CaSO4 (P6422): theory against experiment

Volume. Calculations give 14.75 Å³/atom with r2SCAN and 15.26 Å³/atom with PBE. Measurements give 14.73 Å³/atom (diffraction) and 14.72 Å³/atom (diffraction).

Formation energy. Calculations give -2.378 eV/atom with r2SCAN and -2.18 eV/atom with PBE. Experiment gives -1423.7 kJ/mol, or -2.4593 eV/atom (formation enthalpy, soluble α, 298.15 K), -1425.2 kJ/mol, or -2.4619 eV/atom (formation enthalpy, α, 298 K, soluble form) and -339.58 kcal/mol, or -2.4543 eV/atom (formation enthalpy, β, soluble).

Density. Calculations give 2.55 g/cm³ with r2SCAN and 2.47 g/cm³ with PBE. Experiment gives 2.61 g/cm³ (γ) and 2.5 g/cm³ (α-anhydrite III).